Q: What does GGA-PBE give for NaLuO2 (space group R-3m, #166)?
A: The cell volume per atom is 13.5 Å^3/atom.

Q: What does MACE-MPA-0 (machine-learned potential) give for MgIn2SbP (space group P6_3mc, #186)?
A: The compression modulus is 44 GPa.

Q: What does LDA give for a nanosheet of GeInSbSe4 (lattice parameters set to GeBiSbSe4 values) (remark: doubtful)?
A: The E_vac − E_CBM is 5.50 eV.

Task: estimate the GGA-PBE result for K2LiOs2O6 (space group R-3, #148) (under uniaxial strain of -2.4% in the [0001] direction).
Answer: lattice parameter along the a axis 5.462 Å, cell parameter along the c axis 17.96 Å, calculated density 6.028 g/cm³, average distance from each atom to its closest neighbor 2.156 Å, smallest first-neighbour distance of oxygen 2.001 Å and maximum first-shell bond length around oxygen 2.009 Å

Q: What does GFN1-xTB (tight binding) give for CoNiSi4 (space group P4/mmm, #123) (biaxial ε∥ = +0.5%, (001) plane)?
A: The E_strain is 0.239 meV/atom and the average in-plane stress (tensile positive) is 0.630 GPa.

Task: estimate the GGA-PBEsol result for MnCr2S4 (manganese thiochromite) (space group C2/m, #12) (+2.4% axial strain along [010] at fixed cross-section).
Answer: magnetic moment 0.15 μ_B/atom
Experimentally, unstrained MnCr2S4 (spinel, Fd-3m) has a saturation moment per atom of 0.171 μB (canted Yafet-Kittel spin structure).

Task: estimate the PBE+rVV10L result for Mn2BiCl (space group P-6m2).
Answer: magnetic moment 0.00 μ_B/atom

Task: estimate the SevenNet-l3i5 (machine-learned potential) result for ilmenite TiFeO3 (space group R-3).
Answer: energy relative to the Pnma phase -58.60 meV/atom

Task: estimate the HSE result for alpha-PbO2-type tin dioxide.
Answer: computed smallest direct gap 2.989 eV
In the lab, SnO2 (Pbcn) shows a band gap of 3.74 eV (film, optical transmission).

Task: estimate the GGA-PBE result for 3R-LaCuO2.
Answer: calculated density 5.298 g/cm³, average distance from each atom to its closest neighbor 1.975 Å, lattice parameter along the a axis 3.866 Å, cell parameter along the c axis 17.03 Å and mean La-site bond distance (CN = 6) 2.456 Å
When it is measured, a = 3.83, c = 17.1 Å (diffraction).

Q: What does GGA-PBEsol give for Sc2GaAlO6 (space group P-6m2, #187)?
A: The direction-averaged hole mass mh (harmonic mean) is 1.129 mₑ, the arithmetic mean of the Voigt and Reuss shear moduli is 94.76 GPa, the VRH-averaged elastic modulus E is 245.6 GPa, the second-order elastic constant C11 is 316.1 GPa and the second-order elastic constant C12 is 151.3 GPa.

Q: What does GGA-PBEsol give for spinel Mg2VO4 (nonmagnetic calculation)?
A: The relative energy vs. FM start is 251.0 meV per V atom.

Q: What does GGA-PBEsol give for Fe (space group Fm-3m)?
A: The electronic density of states near the Fermi level (within about 0.2 eV) is 1.617 states/eV per atom, the average Fermi velocity is 3.797 10⁵ m/s and the spin polarisation of the electronic states near the Fermi level is -7.41 %.

Q: What does GGA-PBE give for ordered Hf0.5Zr0.5C (space group R-3m, #166) (10 GPa)?
A: The cell volume per atom is 12.3 Å^3/atom.

Task: estimate the GGA-PBEsol result for InGaAlP3 (space group P3m1, #156).
Answer: electron effective mass 0.13 mₑ

Task: estimate the GGA-PBE result for KScNb2O6 (space group Amm2, #38).
Answer: calculated density 4.604 g/cm³, average distance from each atom to its closest neighbor 2.086 Å, lattice parameter along the a axis 8.001 Å, lattice constant b 5.574 Å, cell parameter along the c axis 5.918 Å and mean Nb-site bond distance (CN = 6) 2.028 Å